Task: estimate the r²SCAN+SOC result for Mo₄NbSi (Amm2) (under uniaxial strain of +1% in the [001] direction).
Answer: density of states N(E) averaged over approximately E_F ± 0.2 eV 0.783 states/eV per atom, strain energy per atom 1.087 meV atom⁻¹ and tension-positive uniaxial stress 2.291 GPa

Task: estimate the LDA result for GaNiPdZr (F4̄3m) (remark: doubtful: it includes the strain energy of another functional's geometry).
Answer: heat of formation -0.63 eV per atom

Q: What does LDA give for Cu2CdPbSe2Te2 (Fmm2) (at 2 GPa) (remark: without LO-TO splitting)?
A: The highest phonon wavenumber at q = 0 (without LO–TO splitting) is 220 1/cm.

Task: estimate the r²SCAN result for AlNiRuTi (F4̄3m).
Answer: cell volume per atom 13.2 Å^3/atom

Q: What does PET-OMat-S (machine-learned potential) give for MgAgAl4 (C2/m) (+2.4% biaxial strain in the (001) plane) (remark: without LO-TO splitting)?
A: The highest phonon wavenumber at q = 0 (without LO–TO splitting) is 307 1/cm.

Q: What does GAM give for Al₃Zr₅HfN₃ (Cm) (cell parameters taken from HfZr₅Ga₃N₃)?
A: The density of states N(E) averaged over approximately E_F ± 0.4 eV is 0.383 states/eV per atom.

Task: estimate the MS2 result for Ag₃Ta (P6̄m2).
Answer: heat of formation 0.16 eV per atom

Q: What does PET-OMAD-S (machine-learned potential) give for AlY (Pm3̄m)?
A: The G_Hill is 36.26 GPa, the VRH Young's modulus is 90.69 GPa, the single-crystal elastic constant C11 is 80.51 GPa, the single-crystal elastic constant C12 is 50.60 GPa, the single-crystal elastic constant C44 is 64.64 GPa and the VRH Poisson's ratio is 0.251.

Task: estimate the PET-MAD-S 1.6 (machine-learned potential) result for Zn₃Pt₂Ca (P6/mmm).
Answer: heat of formation -0.72 eV per atom

Q: What does GGA-PBEsol give for PbY₂CdO₆ (R3)?
A: The static relative permittivity is 15.8.

Task: estimate the LDA result for Sr₄SbPBr₂ (I4̄m2).
Answer: computed band gap 0.76 eV

Task: estimate the MACE-MPA-0 (machine-learned potential) result for NiCoY₂B₂N₂ (P4̄m2).
Answer: lowest optical-branch frequency at the BZ center (negative for an imaginary mode) 132.1 1/cm

Q: What does GGA-PBEsol give for InKTe₂ (I4/mcm)?
A: The lowest optical-branch frequency at the BZ center (negative for an imaginary mode) is 45.70 1/cm, the orientation-averaged phonon thermal conductivity at room temperature is 1.316 W/m-K, the 300 K lattice thermal conductivity (LTC) transverse to the c axis is 0.761 W/m-K, the c-axis lattice thermal conductivity at room temperature is 2.424 W/m-K and the mean κ_lat of the monoisotopic crystal at room temperature is 1.325 W/m-K.

Task: estimate the PET-MAD-S 1.6 (machine-learned potential) result for RbTl2InBr4 (P2/m) (remark: without LO-TO splitting).
Answer: highest phonon wavenumber at q = 0 (without LO–TO splitting) 95 1/cm

Task: estimate the r²SCAN result for WV₄Hf (F4̄3m).
Answer: ρ_calc 10.45 g/cm³, average nearest-neighbour interatomic distance 2.654 angstrom, a 7.113 angstrom and average Hf-site bond length (16 nearest neighbors) 2.981 angstrom

Task: estimate the GGA-PBEsol result for AlGa₂PSb₂ (Imm2).
Answer: G_Hill 34.78 GPa, VRH Young's modulus 87.66 GPa, VRH Poisson's ratio 0.260, Vickers hardness H_V from an empirical formula 5.252 GPa and speed of sound (longitudinal, polycrystalline) 4.748 km/s

Task: estimate the r²SCAN+D3(BJ)-ATM result for Al₂Ti (Cmmm) ((100)-plane biaxial strain: -1%).
Answer: density of states N(E) averaged over approximately E_F ± 0.2 eV 0.403 states/eV per atom, strain energy per atom 2.479 meV atom⁻¹ and mean biaxial stress (tension positive) -2.588 GPa

Q: What does LDA (VWN) give for Li₂Ni₃Ba (P6/mmm) (cell parameters taken from BaNi₃Zn₂)?
A: The total magnetic moment per atom is 0.00 μB per atom.

Task: estimate the MS2 result for MnMo₂Ti (F4̄3m).
Answer: cell volume per atom 14.3 Å^3/atom

Q: What does MS1 give for Mg₃BN₃ (P4/mmm) (under uniaxial strain of +1.2% in the [110] direction)?
A: The cell volume per atom is 10.8 Å^3/atom.
In experiments on unstrained Mg3BN3 (P63/mmc), the volume is 12.46 Å³/atom (diffraction).

Task: estimate the HISS result for TiNb2VN4 (Pmm2).
Answer: cell volume per atom 9.6 Å^3/atom

Task: estimate the LDA result for GeBi₂Te₄ (R3m) (remark: doubtful: the gap is so narrow that the bands may be inverted).
Answer: m_e* 0.16 mₑ

Task: estimate the SG4 result for AlCu (I41/amd).
Answer: density of states N(E) averaged over approximately E_F ± 0.2 eV 0.354 states/eV per atom, mean magnitude of the group velocity on the Fermi surface 9.005 10⁵ m/s, direction-averaged Drude plasma frequency 8.038 eV, ħω_p,ab 8.319 eV, bare c-axis plasma frequency ω_p,c 7.445 eV and (ρλ)_avg over directions 7.769 10⁻¹⁶ Ω m²

Q: What does r²SCAN give for NbCs₂RbO₄ (I4̄2m)?
A: The Debye temperature derived from elastic moduli is 129.6 K.

Q: What does GGA-PBEsol give for BaMoPO6 (P312) (remark: not the ground state)?
A: The lowest optical-branch frequency at the BZ center (negative for an imaginary mode) is 92.60 1/cm.

Q: What does GGA-PBEsol give for Zn₂HgMg₂S₅ (R3m) (cell parameters taken from Mg₂HgZn₂Se₅) (remark: without LO-TO splitting)?
A: The highest phonon wavenumber at q = 0 (without LO–TO splitting) is 322 1/cm.

Q: What does PBEsol+DMFT give for Ga₂Rh₂Y (Fmmm)?
A: The largest paramagnetic-state d-shell local moment at long times is 0.025 μB, the max. instantaneous d moment is 1.183 μB and the quasiparticle mass enhancement is 1.037.

Q: What does rev-vdW-DF2 give for GaPtZr (P6₃/mmc) (under uniaxial strain of +1.5% in the [112̄0] direction) (remark: doubtful)?
A: The strain energy per atom is 2.525 meV atom⁻¹.

Task: estimate the SevenNet-0 (machine-learned potential) result for IrNbMoTi (F4̄3m).
Answer: G_Hill 29.70 GPa, VRH Young's modulus 85.53 GPa, single-crystal elastic constant C11 250.4 GPa, single-crystal elastic constant C12 229.2 GPa, single-crystal elastic constant C44 57.36 GPa and VRH Poisson's ratio 0.440

Q: What does MACE-MPA-0 (machine-learned potential) give for Al₂InScO₆ (P3̄m1) (at p = 12 GPa)?
A: The cell volume per atom is 10.3 Å^3/atom.

Task: estimate the HSE06 result for Ga₂Ru₃Sr (P6/mmm) (remark: doubtful).
Answer: heat of formation -0.20 eV per atom

Task: estimate the LDA result for IrSb₂ (Fm3̄m).
Answer: density of states N(E) averaged over approximately E_F ± 0.2 eV 0.476 states/eV per atom and mean magnitude of the group velocity on the Fermi surface 7.146 10⁵ m/s